Simulation summary

Crystal & Space group & System & Theory & Remark & Result & experiment \\
\hline
Fe$_2$MnSiGe & P2/m & - & r2SCAN+rVV10 & doubtful: it includes the strain energy of another functional's geometry & heat of formation -0.12 eV per atom & - \\
Au$_4$W & I4/m & -1% axial strain in the [100] direction & DFT-PBEsol & doubtful: the average over energy may be far from the value at the Fermi level itself, and can even change the other way & density of electronic states g(E) within roughly 0.2 eV on either side of the Fermi level 0.960 states/eV per atom & - \\
C$_2$H$_6$Hg & P2$_1$/c & under 2 GPa & r2SCAN+D3(BJ) & - & electron band mass 0.83 m₀ & - \\
NbYN$_2$ & P3m1 & P3m1-type order, 12% pairs of dissimilar atoms & MACE-MPA-0 (machine-learned potential) & - & aggregate shear-wave velocity V$_S$ 4.260 km/s; Debye temperature from elastic constants 607.5 K & - \\
GaIn$_2$Te$_2$S & P4mm & under 4 GPa & HSE06+D3(BJ) & - & density of electronic states g(E) within roughly 0.2 eV on either side of the Fermi level 0.288 states/eV per atom & - \\
PtCoGeSi & P4mm & - & DFT-r2SCAN & - & atomic volume 13.6 Å³ per atom & - \\
ordered Rb$_{1.5}$K$_{0.5}$ZnPb & Pm & -0.75% (001) biaxial strain & DFT-HSE06 & - & theoretical bandgap energy 0.53 eV & - \\
In$_2$Pd$_4$LuMg & R$\bar{3}$m & +0.75% axial strain in the [0001] direction & LDA (VWN) & - & density of electronic states g(E) within roughly 0.2 eV on either side of the Fermi level 0.380 states/eV per atom & - \\
GaZnF$_5$ & Immm & +3% axial strain in the [100] direction & DFT-PBEsol & - & orientationally averaged effective hole mass (harmonic average) 1.903 m₀; longitudinal stress in uniaxial tension (+) or compression (−) 6.138 GPa & - \\
Al$_8$Ni$_2$Co & P$\bar{1}$ & - & AM05 & - & density of electronic states g(E) within roughly 0.4 eV on either side of the Fermi level 0.365 states/eV per atom & - \\
Pt$_8$Co$_2$MnFe & P$\bar{3}$1m & - & MACE-MPA-0 (machine-learned potential) & without LO-TO splitting & highest phonon wavenumber at q = 0 (without LO–TO splitting) 249 cm^-1 & - \\
Pd$_5$Ti$_3$ & P4/mmm & under 5 GPa & r2SCAN+SOC & - & density of electronic states g(E) within roughly 0.2 eV on either side of the Fermi level 0.614 states/eV per atom & - \\
Rb2CdPbTe4 & P42/mcm & - & PET-OMat-S (machine-learned potential) & - & heat of formation -0.54 eV per atom & - \\
wurtzite zinc sulfide & P6$_3$mc & - & DFT-HSE06 & - & heat of formation -0.94 eV per atom & ZnS (sphalerite, F-43m): formation enthalpy = -205.98 kJ/mol, or -1.0674 eV/atom (298.15 K) \\
KClF$_6$ & R$\bar{3}$m & ε$_{biax}$ = +1.6% in the (11$\bar{2}$0) plane, all other strains zero & DFT-HSE06 & - & theoretical bandgap energy 4.49 eV & - \\
CdBaAsF & P4/nmm & - & r2SCAN+rVV10 & doubtful: it includes the strain energy of another functional's geometry & heat of formation -2.12 eV per atom & - \\
NbRu2In & Fm-3m & - & HSE12 & doubtful & theoretical bandgap energy 0.43 eV & - \\
Y2TaN3O & Immm & on the lattice of La2TaN3O & DFT-r2SCAN & - & ⟨d$_{NN}$⟩ 2.127 Å; first-shell ⟨d⟩ at the Y site 2.270 Å & - \\
CO2 & Pbcn & at 1.5 GPa & DFT (LDA) & - & atomic volume 11.6 Å³ per atom & CO2 (Pa-3) at ambient pressure: volume = 14.82 Å³/atom (150 K, diffraction) \\
TiV3Pb2Ge2 & P3m1 & - & PET-OMat-S (machine-learned potential) & - & G$_{VRH}$ 31.95 GPa; E$_{Hill}$ 85.28 GPa; elastic tensor component C$_{11}$ 101.5 GPa; elastic tensor component C$_{12}$ 70.00 GPa; elastic tensor component C$_{13}$ 78.98 GPa; elastic tensor component C$_{33}$ 125.0 GPa & - \\
CaLi & Pm-3m & - & DFT (LDA) & - & density of electronic states g(E) within roughly 0.2 eV on either side of the Fermi level 0.959 states/eV per atom; ⟨v$_F$⟩ 5.028 10⁵ m/s; G$_{VRH}$ 10.00 GPa; E$_{Hill}$ 25.39 GPa; elastic tensor component C$_{11}$ 27.29 GPa; elastic tensor component C$_{12}$ 13.91 GPa & - \\
GeBi$_2$S$_2$Te$_2$ & Imm2 & - & PET-MAD-S 1.6 (machine-learned potential) & - & heat of formation -0.17 eV per atom & - \\
O3-type sodium cobalt oxide & - & -1% axial strain in the [1$\bar{1}$00] direction & WC & doubtful & orientationally averaged effective hole mass (harmonic average) 4.308 m₀ & - \\
AgKRbSb & P$\bar{6}$m2 & - & TASK & - & orientationally averaged effective hole mass (harmonic average) 0.172 m₀ & - \\
Sr4CuAuBi2 & P4/mmm & - & DFT-HSE06 & - & heat of formation -0.74 eV per atom & - \\
trigonal W3ReSe7Te & #156 & - & HSE06+D3(BJ) & - & atomic volume 19.2 Å³ per atom & - \\
ordered Sn$_{0.5}$Si$_{1.5}$O$_3$ & R3 & cell parameters taken from SnGe$_3$O$_6$ & DD-PBE0 & - & theoretical direct gap E$_g$,dir 3.314 eV & - \\
V7Ag & I4/mmm & - & DFT-PBEsol & - & theoretical bandgap energy 0.00 eV & - \\
C18H12P4 & P-1 & - & DFT (LDA) & - & theoretical bandgap energy 0.95 eV & - \\
Ni$_2$VTa$_3$ & Fmm2 & - & PET-OMat-S (machine-learned potential) & - & heat of formation -0.18 eV per atom & - \\
Sr$_2$SOCl$_2$ & C2 & - & DFT (LDA) & - & atomic volume 23.1 Å³ per atom & - \\
Ni$_2$FeTa & P4/mmm & - & DFT (LDA) & - & density of electronic states g(E) within roughly 0.2 eV on either side of the Fermi level 0.979 states/eV per atom; ⟨v$_F$⟩ 1.863 10⁵ m/s; DOS spin polarization near E$_F$ -57.41 %; largest single-site spin moment (m$_{max}$) 0.656 Bohr magnetons & - \\